At the DFT (PBEsol) level, the uranium nickel phosphide UNi$_2$P$_2$ in I4/mmm, No. 139 (+1.5% uniaxial strain along [110]) shows an average volume per atom of 13.6 Å^3/atom.
According to DFT (PBEsol), the zirconium niobium chromium germanide ZrNbCr$_2$Ge$_2$ in P4mm, No. 99 has an E$_{form}$ of -0.39 eV per atom.
When unstrained Tl2MnSnTe4 (I-42m) is measured, the volume is 31.72 Å³/atom (175 K, diffraction). At the DFT (r2SCAN) level, the thallium manganese tin telluride Tl$_2$MnSnTe$_4$ in I$\bar{4}$2m, No. 121 (-1% biaxial strain in the (001) plane) shows an average volume per atom of 32.8 Å^3/atom.
At the r2SCAN+rVV10 level, the cadmium mercury telluride CdHg$_3$Te$_4$ in I$\bar{4}$2m, No. 121 (-1% biaxial strain in the (100) plane) shows a strain energy of 0.769 meV atom⁻¹ and a ⟨σ$_∥$⟩ (tension positive) of -0.365 GPa.
According to DFT (r2SCAN), ZnMg$_3$Se$_2$Te$_2$ in R3m, No. 160 has a CBM effective mass of 0.17 mₑ.
At the MACE-MPA-0 (machine-learned potential) level, Nb3CrC3 in R3m shows an E$_{form}$ of -0.46 eV per atom.
At the PBEsol+DMFT level, the manganese iron silicide MnFe$_2$Si in Fm$\bar{3}$m, No. 225 shows a max. long-lived d moment (PM state) of 2.671 μ_B and a largest instantaneous d-shell moment m$_{inst}$ of 3.016 μ_B.
At the BLYP level, Ga$_4$BPAs$_4$ in Imm2, No. 44 (+2% biaxial strain in the (100) plane) shows a strain energy of 7.653 meV atom⁻¹ and a ⟨σ$_∥$⟩ (tension positive) of 2.594 GPa.